Simulation summary

In the lab, HgS (F-43m) shows an optical gap of 0.54 eV (film, absorption edge from transmission and reflection). We ran HSE06 on the (110) surface of beta-HgS [F-43m] (6.2 Å film) and found that its calculated E_g^dir is 1.762 eV.
As measured, bulk MgF2 (P42/mnm) has a band gap of 12.4 eV (reflectance). We ran r²SCAN on a (001)-oriented surface of sellaite (MgF₂) (6.0 Å thick film) and found that its calculated E_g^dir is 7.179 eV.
We ran HSE06@PBE on a (010)-oriented surface of HgZn₃S₄ [Cm] (5.9 Å thick film) and found that its calculated E_g^dir is 3.089 eV.
Experiment gives In0.8Ga0.2As (alloy, zinc blende, F-43m) a band gap of 0.56 eV (film, 77 K, photoluminescence). We ran PBEsol on the (11-20) surface of In4GaAs5 [R3m] (6.4 Å film) and found that its calculated E_g^dir is 0.676 eV.
When a 2D sheet of Zr₂N₂ClBr [R3m] (3 monolayers) is calculated with LDA, the calculated E_g^dir is 1.475 eV.
When rock salt CaTe is calculated with PBEsol, the calculated E_g^dir is 2.516 eV.
Experimentally, GaAlO3 (alloy, R-3c) has a band gap of 6.45 eV (film, XPS energy-loss onset). We ran HSE06@PBE on a (100)-oriented surface of beta-GaAlO₃ (17.9 Å thick film) and found that its calculated E_g^dir is 4.897 eV.
We ran LDA on a 2D sheet of MgZnI₄ [P2/m] (2 monolayers) and found that its calculated E_g^dir is 2.136 eV.